According to GFN1-xTB (tight binding), TaSi3C4 [P3m1] has a near-Fermi-level density of states (DOS, window half-width ≈ 0.4 eV) of 0.350 states/eV per atom.

According to SevenNet-0 (machine-learned potential), Si2CGe [Pmn21] has an E_f of 0.33 eV per atom.

According to PBE+D3, a neutral arsenic vacancy defect (Vac_As) in Mg3PAs [Pmm2] (30 atoms per supercell) (remark: doubtful: a missing or small moment may come from starting with too little spin, or none) has a net spin magnetization integrated over the cell of 0.000 μB and a largest local spin magnetic moment μ_spin of 0.000 μB.

At the PET-OMAD-S (machine-learned potential) level, AlB2 (11-20) [P6/mmm] (12.0 Å thick) shows a γ_surf of 2.12 J m-2.

According to PW91, Mg3HgSTe3 (11-20) [P3m1] (11.1 Å thick) (remark: doubtful: it includes the strain energy of another functional's geometry) has a γ_surf of 0.24 J m-2.

According to MS2, hcp Ag (11-20) (8.8 Å thick) has a workfunction of 4.18 eV. As measured, Ag (phase not stated) has a work function of 4.46 eV (average over surfaces).

According to LDA, MgO (001) [Fm-3m] (6.2 Å thick) has an E_vac − E_VBM of 5.52 eV. In the lab, MgO (Fm-3m) shows an ionisation energy of 9.1 eV (UPS).

According to PBEsol, Rb3TlGa4Se4Te4 [C222] has an E_f of -0.69 eV per atom.

At the PBE0@PBE level, the (10-11) facet of lonsdaleite (C) [P6_3/mmc] (d_slab = 6.8 Å, hydrogen termination) shows an E_vac − E_CBM of 0.41 eV.

At the PET-MAD-S 1.6 (machine-learned potential) level, trirutile MgTa2O6 (001) (18.5 Å thick) shows a γ_surf of 2.27 J m-2.

According to PET-OMat-S (machine-learned potential), B substituting for C (site 3 of 6) in TaSi5C6 [P3m1] (1 in 24) has a ΔE_sub of 1.85 eV.

At the r2SCAN level, CoNiSi4 (100) [C2/m] (18.5 Å thick) shows a workfunction of 5.04 eV.

At the LDA level, the (10-10) surface of Cu2Al3 [P-3m1] (14.4 Å film) (remark: doubtful: it includes the strain energy of another functional's geometry) shows a γ_surf of 1.74 J m-2.

At the vdW-DF2 level, the (100) surface of MgPb [C2/m] (11.0 Å film) shows a workfunction of 3.67 eV.

At the r2SCAN level, Cs2ScInF6 [Fm-3m] (remark: doubtful: it includes the strain energy of another functional's geometry) shows an E_f of -3.31 eV per atom.

At the PBE level, Cd2TeS [P-4m2] shows an average volume per atom of 30.9 Å3/atom.

According to PW91, a neutral Te vacancy in Ge4TeSe3 [R3m] (32-atom cell) has a computed E_LUMO − E_HOMO of 0.177 eV.

At the r2SCAN level, oxygen-site fluorine (F_O) (next to 3 Ni) in Ni3Zn2O8 [P6_3mc] (on 1 of 16 sublattice sites) (remark: doubtful: the moment doesn't fit the electron count, so bands are partly filled on this k-mesh) shows a net spin magnetization integrated over the cell of 2.124 μB and a largest local spin magnetic moment μ_spin of 0.573 μB.

According to PET-MAD-S 1.6 (machine-learned potential), AuGa [Pnma] has an average volume per atom of 17.8 Å3/atom. When AuGa (Pnma) is measured, the volume is 17.14 Å³/atom (diffraction).

At the HSE06@PBE level, neutral interstitial silicon (Si_i) in β-Si3N4 (28 atoms per supercell) shows a computed max. energy gap near E_F of 2.829 eV and a computed E_LUMO − E_HOMO of 1.155 eV. Measurements on undoped Si3N4 (c (cubic), Fd-3m) find a band gap of 4.8 eV.

At the PBEsol level, a neutral vanadium vacancy defect (Va_V) in InVC2 [R3m] (28-atom host supercell, chemical potentials taken from the elemental phases) shows a formation energy E_f of 3.16 eV.

At the r2SCAN+SOC level, a neutral Sb interstitial in In6As5Sb [Pm] (24-atom cell, from the pure elements) (remark: doubtful: it includes the strain energy of another functional's geometry) shows a formation energy E_f of 3.28 eV.

At the PBEsol level, nickel-site gold (Au_Ni) (site 1 of 2) in Ni3Fe [I4/mmm] (on 1 of 24 sublattice sites) shows a near-Fermi-level density of states (DOS, window half-width ≈ 0.4 eV) of 0.961 states/eV per atom, a spin polarisation in the vicinity of the Fermi level of -54.48 %, a net spin magnetization integrated over the cell of 35.79 μB and a largest local spin magnetic moment μ_spin of 2.768 μB.

At the PBE+D3(BJ) level, selenium-site chlorine (Cl_Se) in a sheet of GeSe (biaxial ε_∥ = -1%, doping level 1 in 16) (remark: doubtful: it includes the strain energy of another functional's geometry) shows a ΔE_sub of 0.51 eV.